ZnGeN2 [R3m] was studied in GGA-PBEsol, where its elastic constant C44 equals 70.54 GPa.

TaNb [Cmmm] (keeping the TaMo lattice) was studied in WC, where its N(E) within ~0.2 eV of EF equals 1.286 states/eV per atom and its mean Fermi speed equals 5.725 10⁵ m/s.

SiO2 [I4_1/amd] was studied in GGA-PBEsol, where its density equals 3.850 g/cm3, its mean nearest-neighbor separation equals 1.763 angstrom, its a equals 3.503 angstrom, its c equals 8.449 angstrom and its minimum pair distance r_min around Si sites equals 1.763 angstrom. In experiments on SiO2 (phase not stated), the density is 2.65 g/cm³ (crystalline).

Within SevenNet-l3i5 (machine-learned potential), HfMoC [P3m1] is found to have a bulk modulus of 214 GPa.

Within GGA-PBEsol, Sc2InAlO6 [R3] is found to have a hole effective mass mh* harmonically averaged over directions of 1.642 m0.

ZnPb2SnO5 [P3m1] was studied in rev-vdW-DF2, where its density equals 7.805 g/cm3, its mean nearest-neighbor separation equals 2.157 angstrom, its a equals 3.350 angstrom, its c equals 14.85 angstrom and its mean Pb-site bond distance (CN = 3) equals 2.265 angstrom.

wurtzite MgTe (+1.5% biaxial strain in (0001), no Poisson relaxation) was studied in optB88-vdW, where its calculated direct gap Eg,dir equals 2.290 eV. In experiments on unstrained MgTe (β, wurtzite, P63mc), the band gap is 3.49 eV (direct).

LaSiGeTaO8 [I-4m2] was studied in SevenNet-0 (machine-learned potential), where its elastic constant C44 equals 5.97 GPa and its Poisson's ratio (Voigt–Reuss–Hill average) equals 0.411.

Pb2HfTiO6 [R3m] ((11-20)-plane biaxial strain: +1%) was studied in GGA-PBEsol, where its effective mass of electrons equals 1.06 m0.

GeBr4 [P-43m] ((001)-plane biaxial strain: +1.5%) was studied in LAK (remark: doubtful), where its effective mass of electrons equals 0.53 m0.

Within GGA-PBEsol, KFe2BiAs [I4mm] (+1.5% biaxial strain in the (100) plane) is found to have a net spin moment of 0.7 μB/atom.

BaZrO3 [I4/mcm] (-1% uniaxial strain along [001]) was studied in rigid-ion Morse (force field) (remark: doubtful), where its atomic volume equals 15 Å³ per atom. Experimentally, unstrained BaZrO3 (Pm-3m) has a volume of 14.73 Å³/atom (diffraction).

Ru3Ir2Co [P-3m1] (ε_[0001] = -1.5%, uniaxial) was studied in GGA-PBE, where its N(E) within ~0.2 eV of EF equals 1.062 states/eV per atom, its spin polarization P close to the Fermi level equals -7.07 % and its maximum local spin moment equals 1.209 Bohr magnetons.

M'-type YTaO4 was studied in GW (G₀W₀@PBEsol), where its calculated band gap equals 5.8 eV. Experimentally, it has a band gap of 5.1 eV (powder, absorption edge and luminescence excitation).

SnSiC2 [P3m1] (+3% uniaxial strain along [1-100]) was studied in GGA-PBEsol, where its hole effective mass mh* harmonically averaged over directions equals 0.455 m0, its energy difference ΔE with respect to the unstrained lattice equals 10.62 meV/atom and its stress along the uniaxial loading direction (positive for tension) equals 8.648 GPa.

InGaAl2Sb4 [Cm] (ε_[001] = +0.5%, uniaxial) was studied in GGA-PBEsol, where its atomic volume equals 30 Å³ per atom.

Within PBEsol+D3(BJ), Al2NP [P3m1] is found to have a lowest optical phonon frequency at Γ (imaginary shown as negative) of 139.6 cm^-1.

ZnCdAsCl [P-6m2] was studied in GGA-PBEsol, where its atomic volume equals 24 Å³ per atom.

Within GFN1-xTB (tight binding), Si7C6Ge [Cm] (at 2 GPa) is found to have an atomic volume of 13 Å³ per atom.

Within LAK, an isolated sheet of PbPS3 (biaxially strained in plane by +1%) is found to have an ionization potential (IP) of 6.5 eV.

Fe2Co3Cu3 [P4mm] (+3.6% biaxial strain in the (001) plane) was studied in r²SCAN, where its calculated band gap equals 0.0 eV.

LiTaO3 [C2/c] ((100)-plane biaxial strain: -3%) was studied in MACE-MPA-0 (machine-learned potential), where its atomic volume equals 12 Å³ per atom. Experiment gives unstrained LiTaO3 (R3c) a volume of 10.56 Å³/atom (diffraction).

Within SevenNet-l3i5 (machine-learned potential), Li2TaSbO6 [P4/m] is found to have a lowest optical phonon frequency at Γ (imaginary shown as negative) of -191.4 cm^-1.

Within PET-OMat-S (machine-learned potential), HgMg3S2Te2 [P3m1] is found to have an elastic constant C44 of 12.57 GPa.

MgZn2O3 [P3m1] ((10-10)-plane biaxial strain: +3%) was studied in HSE06@PBE, where its calculated direct gap Eg,dir equals 2.792 eV. Experiment gives MgZn2O3 (alloy, P63mc) a band gap of 3.99 eV (film, optical transmission).

MnBr2 [C2/m] (+4.5% shear deformation between [010] and [001]) was studied in LDA, where its maximum local spin moment equals 4.690 Bohr magnetons, its energy difference ΔE with respect to the unstrained lattice equals 1.217 meV/atom and its shear component of the stress tensor equals 0.348 GPa. When unstrained MnBr2 (trigonal, P-3m1) is measured, the ordered moment is 5 μB (for Mn, 1.35 K).

thortveitite (Sc2Si2O7) [C2/m] ((001)-plane biaxial strain: -1%) was studied in rigid-ion Morse (force field), where its energy difference ΔE with respect to the unstrained lattice equals 1.772 meV/atom and its average in-plane stress (tensile positive) equals -2.467 GPa.

Within GGA-PBEsol, NaTaO3 [R3c] is found to have an elastic constant C33 of 235.8 GPa, an elastic constant C44 of 45.69 GPa, a Poisson's ratio (Voigt–Reuss–Hill average) of 0.287, a longitudinal sound velocity vl (polycrystalline) of 5.672 km s⁻¹, a transverse sound velocity vt of the polycrystalline aggregate of 3.101 km s⁻¹ and a Debye temperature ΘD from the average sound velocity of 451.5 K.

GaAlNP [P3m1] was studied in GGA-PBEsol, where its bulk modulus equals 118 GPa.

Rb3FeAs2O8 [C2/m] was studied in PBE+U, where its a equals 9.649 angstrom, its lattice parameter b equals 5.694 angstrom, its c equals 8.366 angstrom and its conventional unit cell angle β equals 90.20 degrees.

BaFe2HfO6 [R3] was studied in MACE-MPA-0 (machine-learned potential), where its bulk modulus equals 132 GPa.

Within GGA-PBEsol, L11 NiCu [R-3m] (-1.2% biaxial strain in the (0001) plane) (remark: doubtful) is found to have a N(E) within ~0.2 eV of EF of 0.819 states/eV per atom, a spin polarization P close to the Fermi level of -21.09 % and a maximum local spin moment of 0.184 Bohr magnetons.